DFT results

Calculations on tetragonal lanthanum oxide chloride in P4/nmm with BLYP yield a formation energy of -3.26 eV atom⁻¹. When LaOCl (P4/nmm) is measured, the formation enthalpy is -1018.8 kJ/mol (tetragonal, 298 K). With vdW-DF-cx, we obtain for bcc molybdenum a magnetization M of 0.00 μB per atom. With GGA-PBEsol, we obtain for UO2 in Fm-3m a magnetization M of 0.67 μB per atom. Calculations on Cs2SnI6 in Fm-3m (on the r2SCAN+rVV10 structure) with evGW0 yield a calculated min. direct gap of 1.74 eV. With vdW-DF3-opt2, we obtain for rock salt magnesium monoxide an elastic modulus C33 of 292 GPa, an elastic modulus C44 of 147 GPa and an elastic modulus C66 of 147 GPa. In the lab, it shows a C44 of 156.13 GPa (single crystal, 298 K). With GGA-PBE, we obtain for rutile (titanium(IV) oxide) (remark: of the electrons alone, at long wavelengths) an index of refraction of 2.80 and an optical birefringence of 0.278. In experiments on it, the refractive index is 2.9 (rutile, larger of the two principal indices) and the size of the birefringence is 0.287 (rutile, mean value). Calculations on α-nickel sulphide in P6_3/mmc with RPBE yield a spin moment at the Ni site of 0.68 μB. In experiments on it, the ordered moment is 1.45 μB (powder, for Ni, 4.2 K, neutron diffraction). Calculations on CaF2 in Fm-3m with PBE+D3 (remark: of the electrons alone, at long wavelengths) yield an index of refraction of 1.51 and an optical birefringence of 0.000. When it is measured, the refractive index is 1.434 (at 589 nm). When CaF2 (Fm-3m) is measured, the size of the birefringence is 0.0025 (evaporated film, from columnar microstructure, optic axis normal to film). With B3LYP, we obtain for rock salt strontium monoxide in Fm-3m a calculated min. direct gap of 5.33 eV. Experimentally, it has a smallest direct gap of 5.79 eV (NaCl type, single crystal, 2 K, direct gap at X point). Calculations on orthorhombic barium diiodide with vdW-DF2 yield a formation energy of -1.93 eV atom⁻¹. When BaI2 (Pnma) is measured, the formation enthalpy is -602 kJ/mol (298 K). With B3LYP, we obtain for C15 Fe2Zr a V/N of 15.8 Å³ per atom. In the lab, it shows a volume of 14.83 Å³/atom (diffraction). With RPBE, we obtain for SiI4 (silicon(IV) iodide) in Pa-3 (remark: it relaxed far from the starting structure) a V/N of 77.3 Å³ per atom. When it is measured, the volume is 42.98 Å³/atom (diffraction). With r2SCAN+D3, we obtain for skutterudite iridium triarsenide a V/N of 19.0 Å³ per atom. In experiments on it, the volume is 18.97 Å³/atom (diffraction). Calculations on Heusler InMnNi2 with r2SCAN0 yield a V/N of 14.1 Å³ per atom. Experiment gives InMnNi2 (Fm-3m) a volume of 14.01 Å³/atom (diffraction). With optB86b-vdW, we obtain for L12 Rh3Th a formation energy of -0.70 eV atom⁻¹. In experiments on it, the formation enthalpy is -321.7 kJ/mol (cubic, 298 K). Calculations on layered caesium antimony iodide with r2SCAN+rVV10 yield an a-axis length of 8.390 Å and a unit cell dimension c of 10.364 Å. Measurements on it find a = 8.42, c = 10.386 Å. Calculations on As2K3S8Sm in C2/c with r2SCAN+rVV10 yield an a-axis length of 10.365 Å, a lattice parameter b of 18.595 Å, a unit cell dimension c of 8.753 Å and a crystallographic angle β of 116.46 °. Calculations on Co2FeSi in Fm-3m with LDA yield a formation energy of -0.34 eV atom⁻¹. As measured, Co2FeSi (Fm-3m) has a formation enthalpy of -154 kJ/mol (powder, 298 K, high-temperature direct synthesis calorimetry). Calculations on B32 InLi with B3LYP yield an elastic modulus C33 of 34.9 GPa, an elastic modulus C44 of 24.6 GPa and an elastic modulus C66 of 24.6 GPa. When InLi (Fd-3m) is measured, the C44 is 26.66 GPa (single crystal, 293 K, ultrasonic). Calculations on antimonselite (diantimony triselenide) with LDA yield an ω_max(Γ) with LO-TO splitting of 214 1/cm. Calculations on CuRbSe3Zr in Cmcm with RPBE yield a calculated min. direct gap of 0.35 eV. Measurements on CuRbSe3Zr (Cmcm) find a band gap of 0.95 eV (diffuse reflectance). Calculations on KNb3O8 (potassium triniobate) in Cmcm with LDA (remark: the highest of several in any direction) yield a LO phonon frequency at Γ of 1000 1/cm. Calculations on Fe2TiO4 in Imma with r2SCANh yield a calculated bandgap of 0.54 eV. When Fe2TiO4 (Fd-3m) is measured, the band gap is 2.12 eV. Calculations on bcc elemental sodium with PET-OMAD, Reuss's bound at 300 K, on a structure that the potential relaxed and DFT didn't yield a bulk modulus of 7 GPa. In the lab, it shows a bulk modulus of 6.8 GPa (isothermal). With vdW-DF-cx, we obtain for 1T-platinum disulphide in P-3m1 an a-axis length of 3.578 Å and a unit cell dimension c of 4.751 Å. When PtS2 (P-3m1) is measured, a = 3.543, c = 5.039 Å (Cd(OH)2 type, 293 K, X-ray powder diffraction). With r²SCAN, we obtain for AlB2-type CrB2 in P6/mmm a formation energy of -0.36 eV atom⁻¹. Experimentally, it has a formation enthalpy of -130 kJ/mol (298 K). Calculations on eta-Ni2OTi4 with rev-vdW-DF2 yield a bulk modulus of 177 GPa. Calculations on antifluorite dilithium selenide in Fm-3m with HSEsol yield a formation energy of -1.40 eV atom⁻¹. In the lab, it shows a formation enthalpy of -420.1 kJ/mol (298 K). With r2SCAN+D4, we obtain for monoclinic gallium monotelluride a calculated min. direct gap of 1.38 eV. When it is measured, the band gap is 1.66 eV (298 K). Calculations on β-alumina (NaAl11O17) with AM05 yield an a-axis length of 5.616 Å and a unit cell dimension c of 22.669 Å. Measurements on it find a = 5.59, c = 22.6 Å (β-alumina). With revPBE, we obtain for CdEuGeS4 in Ama2 (remark: in its own antiferromagnetic order) a magnetization M of 0.00 μB per atom. Calculations on CrO2Pd in R-3m with RPBE yield an effective isotropic shear modulus μ of 63.4 GPa, an isotropic modulus of elasticity E of 167 GPa, an effective isotropic Poisson ratio of 0.319, an elastic modulus C11 of 214 GPa, an elastic modulus C12 of 83.0 GPa and an elastic modulus C13 of 114 GPa.